Calculated properties

Crystal	Symmetry	Case	Functional	Result	observed
Ga3As2Sb	Pmn21	-	PET-MAD-S 1.6 (machine-learned potential)	volume 25 Å³ per atom	-
K2PdF3Cl	Amm2	-	r²SCAN	lowest optical phonon at the zone centre (negative if imaginary) 68.93 cm⁻¹; mean electronic relative permittivity 2.497; long-wavelength refractive index (mean over directions) 1.580	-
titanium(IV) selenide	R3m	-	vdW-DF2	volume 25 Å³ per atom	TiSe2 (P-3m1): volume 21.80 Å³/atom (diffraction)
TaRb3SeTe3	R3m	cell parameters taken from K3TaSeTe3	N12	mean electronic relative permittivity 5.005; long-wavelength refractive index (mean over directions) 2.237	-
Al3PtRu2	Cmmm	4.5 GPa	HSE03	theoretical band gap 0.0 eV	-
PbSi7C8	R3m	-	PBEsol	volume 11 Å³ per atom	-
BiSb3Te6	Pm	-	PET-OMAD-S+D3(BJ) (machine-learned potential)	volume 30 Å³ per atom	-
Ba4Te3Se	Pm-3m	-	evGW@r²SCAN	theoretical smallest direct gap 3.173 eV	-
Ru4V3Ti	P4/mmm	-	MACE-MPA-0 (machine-learned potential)	elastic constant C44 90.03 GPa; Poisson's ratio (Hill average) 0.360; longitudinal speed of sound in a polycrystal 5.956 km/s; transverse speed of sound in a polycrystal 2.787 km/s; elastic Debye temperature 389.1 K	-
Al4S4TeSe	Imm2	-	r²SCAN+D4	formation energy -1.1 eV per atom	-
AlTlZnSe3Te	P1	-	HSE06	volume 28 Å³ per atom	-
Pt2TiSe4Te2	P-3m1	-	rVV10	formation energy -0.6 eV per atom	-